Q: What does PET-OMat-S (machine-learned potential) give for AlCo$_{2}$Cu$_{2}$ (Imm2)?
A: The volume is 11.8 Å³/atom.

Q: What does DFT-LDA give for Ba2TiSnO6 (P4mm)?
A: The volume is 13.1 Å³/atom.

Q: What does MACE-MPA-0 (machine-learned potential) give for cesium bismuth niobium oxide (CsBiNb2O7) (P4/mmm, no. 123)?
A: The volume is 16.3 Å³/atom.

Q: What does PET-MAD-S 1.6 (machine-learned potential) give for α-Sn (Fd-3m)?
A: The volume is 35.6 Å³/atom.
In the lab, it shows a volume of 34.19 Å³/atom (diffraction).

Task: estimate the SCAN result for wurtzite beryllium selenide.
Answer: volume 17.2 Å³/atom

Q: What does r²SCAN+rVV10 give for AlInO$_{3}$ (R3m) ((11$\bar{2}$0)-plane biaxial strain: -3%)?
A: The volume is 10.5 Å³/atom.

Task: estimate the PBEsol+U result for Mg$_{3}$S$_{5}$SeZn$_{3}$ (P3m1).
Answer: volume 21.1 Å³/atom

Q: What does GFN1-xTB (tight binding) give for Si$_{5}$Sn$_{3}$ (P$\bar{4}$3m)?
A: The volume is 25.6 Å³/atom.